* Pb₂O₃ (lead sesquioxide) (space group P2₁/c), compare: mixture: RPBE volume in RPBE 17.09 Å³ per atom, formation energy in RPBE -0.814 eV per atom; vs measured: volume = 15.28 Å³/atom (diffraction), formation enthalpy = -491.7 kJ/mol (298 K)
* YCoAl₂ intermetallic (space group Cmcm), compare: mixture: RPBE volume in RPBE 18.26 Å³ per atom, formation energy in RPBE -0.523 eV per atom
* zirconium cobalt arsenide (Zr₆CoAs₂) (space group P6̄2m), compare: mixture: RPBE volume in RPBE 19.86 Å³ per atom, formation energy in RPBE -0.700 eV per atom
* UB12 (space group Fm-3m), compare: elements: RPBE volume in RPBE 8.08 Å³ per atom, formation energy in RPBE -0.274 eV per atom, largest moment on an atom in RPBE 0.00 μB; vs measured: volume = 8.01 Å³/atom (diffraction), formation enthalpy = -103.5 kcal/mol, or -0.3452 eV/atom (298 K)
* Th₅OsPt₄ intermetallic (space group I4/m), compare: mixture: RPBE volume in RPBE 26.36 Å³ per atom, formation energy in RPBE -1.055 eV per atom
* Ta2CuGa3 (space group P63/mmc), compare: mixture: RPBE volume in RPBE 15.37 Å³ per atom, formation energy in RPBE -0.180 eV per atom
* niobium nickel boride (NbNiB₃) (space group Cmcm), compare: mixture: RPBE volume in RPBE 9.06 Å³ per atom, formation energy in RPBE -0.517 eV per atom, largest moment on an atom in RPBE 0.00 μB
* Zr6CoAl2 (space group P-62m), compare: mixture: RPBE volume in RPBE 20.65 Å³ per atom, formation energy in RPBE -0.341 eV per atom, largest moment on an atom in RPBE 0.00 μB
* AsTe₃Y₄ (space group Cmmm), compare: mixture: RPBE volume in RPBE 29.16 Å³ per atom, formation energy in RPBE -1.377 eV per atom
* CrSi2-type tantalum digermanide, compare: mixture: RPBE volume in RPBE 16.71 Å³ per atom, formation energy in RPBE -0.181 eV per atom; vs measured: volume = 15.79 Å³/atom (diffraction)
* CaGe₂O₇Zr (space group C2), compare: mixture: RPBE volume in RPBE 14.23 Å³ per atom, formation energy in RPBE -2.294 eV per atom
* Mg₄RhAg₃ intermetallic (space group P4/mmm), compare: elements: RPBE volume in RPBE 18.32 Å³ per atom, formation energy in RPBE -0.306 eV per atom